According to r²SCAN, the (301) surface of Zr2N (P42/mnm) has a surface energy per unit area of 2.2 J m⁻².
At the an independent-particle absorption spectrum (r²SCAN+rVV10, shifted to HSE06's gap) level, ordered Cd0.75Zn0.25Se (P-43m) (gap: HSE06, wavelength: 193, thickness: 500) shows a calculated optical absorption edge minus bandgap of 0.02 eV, an index of refraction at 193 nm of 2.25 and a birefringence Δn at 193 nm of 0.000.
At the HSE06 level, Na2PdC2 (P-3m1) shows a calculated minimum direct energy gap of 1.72 eV. Measurements on Na2PdC2 (P-3m1) find a smallest direct gap of 2.09 eV (powder, diffuse reflectance).
At the r²SCAN, for one domain at 0 K level, CuZn2AlTe4 (I-42m) shows an abs(d33) of 0.0 pC/N.
At the r²SCAN+rVV10 level, Ba4AsSBr2 (10-2) (P2/m) shows a surface energy per unit area of 0.5 J m⁻².
According to harmonic phonons (r²SCAN+U, with PBEsol+U's Born charges), MnTiO4 (P21/c) has a lowest optical phonon frequency at Γ from r2SCAN+U (negative if imaginary) of 129 cm^-1, a highest Γ-point phonon frequency without LO-TO splitting (r2SCAN+U) of 797 cm^-1, a wavenumber of the softest cell-doubling mode from r²SCAN+U (negative when imaginary) of 99 cm^-1, a r2SCAN+U most negative phonon frequency (0 if no imaginary modes) of 0 cm^-1, a maximum phonon frequency (r2SCAN+U) of 804 cm^-1 and a r²SCAN+U mean phonon frequency ⟨ω⟩ of 411 cm^-1.
According to a learned potential, harmonic, on a structure that the potential relaxed and DFT didn't, BaZr4Te8 (R-3m) has a lowest Γ-point optical phonon frequency from a machine-learned potential (negative if imaginary) of 47 cm^-1, an ω_max(Γ) (MLIP, no LO-TO splitting) of 239 cm^-1, a phonon ω_min over cell-doubling q (ML potential, < 0 if imaginary) of 18 cm^-1, a MLIP minimum phonon frequency ω_min (negative if imaginary, otherwise 0) of 0 cm^-1, a maximum phonon frequency (machine-learning potential) of 242 cm^-1 and a MLIP-predicted mean phonon wavenumber of 115 cm^-1.
At the r²SCAN level, pyrite copper disulphide shows a calculated bandgap of 0.0 eV. Experiment gives it a band gap of 0 eV (a metal, no gap).
At the r²SCAN level, Ti2PtN (Cmcm) shows a 300 K resistivity of 8-nm-wide square nanowires calculated with the r²SCAN functional of 28.9 uOhm cm.
According to r²SCAN, Bi2CoFeO6 (R3) has a magnetic moment of 0.0 μB per atom.
At the Boltzmann equation in r²SCAN level, ordered ZnTe0.2Se0.8 (I-4m2) shows a wave-like tunneling fraction of the lattice thermal conductivity at 300 K from the Boltzmann transport equation with r2SCAN of 1.51 %, a κph anisotropy ratio (max/min, 300 K, r2SCAN-BTE) of 1.48, a lowest principal lattice thermal conductivity at 300 K from the phonon Boltzmann equation with r2SCAN force constants of 8.66 W m⁻¹ K⁻¹, an average phonon linewidth-to-frequency ratio at 300 K from the Boltzmann transport equation with r2SCAN of 1.00 % and an isotropic average of the lattice thermal conductivity tensor at 300 K (Boltzmann transport, r2SCAN meta-GGA) of 11.44 W m⁻¹ K⁻¹.
At the HSE06 level, Sr2ScNbO6 (P21/c) shows a calculated minimum direct energy gap of 4.61 eV.
At the the bands' velocities (r²SCAN, with PBEsol's spin-orbit correction) level, Zr4WN4 (I4/m) shows an unscreened free-carrier plasma energy (r2SCAN meta-GGA, any SOC correction included) of 3.74 eV.
At the r²SCAN+rVV10 level, In4AsP3 (P-43m) shows a magnetic moment of 0.0 μB per atom.
According to LDA, PtSi (platinum monosilicide) (P212121) has a mean atomic volume of 15 Å³/atom. When PtSi (Pnma) is measured, the volume is 14.95 Å³/atom (diffraction).
At the r²SCAN level, Ti2Ge (P-62m) shows a D_calc of 5.74 g/cm3, an energy relative to competing phases of -4 meV atom⁻¹, an E_coh of 5.09 eV atom⁻¹ and a DOS(EF) of 0.54 per eV per atom.
According to r²SCAN+U, Nb-1212 (Sr2GdCu2NbO8) (I4/mcm) has a maximum local moment m_max of 6.88 μB, a volume magnetization μ0M of 0.00 T and an energetic preference for ferromagnetism over the lowest-lying alternative ordering of -121 meV per magnetic atom.
According to r²SCAN, the (11-20) surface of Hf2Te3 (R-3) has a work function Φ of 4.5 eV.
At the r²SCAN+U, from the elastic constants level, Mg3NiO4 (Pm-3m) shows a compressional wave speed in the polycrystal of 8.89 km s⁻¹, a vt (polycrystal) of 5.42 km s⁻¹ and a Debye temperature (TD) derived from the elastic tensor of 848 K.
At the r²SCAN level, Mg2VO4 (I4/mmm) shows a D_calc of 3.65 g/cm3, an energy relative to competing phases of 378 meV atom⁻¹ and an E_coh of 5.26 eV atom⁻¹. In the lab, Mg2VO4 (spinel, Fd-3m) shows a density of 3.66 g/cm³ (X-ray density).
At the r²SCAN level, Ce11O20 (P-1) (remark: the magnetic order is undecided) shows a maximum local moment m_max of 0.50 μB, a volume magnetization μ0M of 0.10 T and an energetic preference for ferromagnetism over the lowest-lying alternative ordering of 3 meV per magnetic atom.
According to Boltzmann equation in r²SCAN, ZrSi2O6 (C2/c) has a wave-like tunneling fraction of the lattice thermal conductivity at 300 K from the Boltzmann transport equation with r2SCAN of 4.00 %, a κph anisotropy ratio (max/min, 300 K, r2SCAN-BTE) of 1.64, a lowest principal lattice thermal conductivity at 300 K from the phonon Boltzmann equation with r2SCAN force constants of 7.43 W m⁻¹ K⁻¹, an average frequency-normalised phonon broadening at 300 K at the r2SCAN level of 1.2 % and an isotropic average of the lattice thermal conductivity tensor at 300 K (Boltzmann transport, r2SCAN meta-GGA) of 9.25 W m⁻¹ K⁻¹.
At the r²SCAN level, ordered Ba0.2Sr0.8O (C2/m) shows a D_calc of 5.24 g/cm3, an energy relative to competing phases of 17 meV atom⁻¹ and an E_coh of 5.25 eV atom⁻¹.
At the r²SCAN level, CaBeO2 (010) (P212121) shows a surface energy per unit area of 0.1 J m⁻².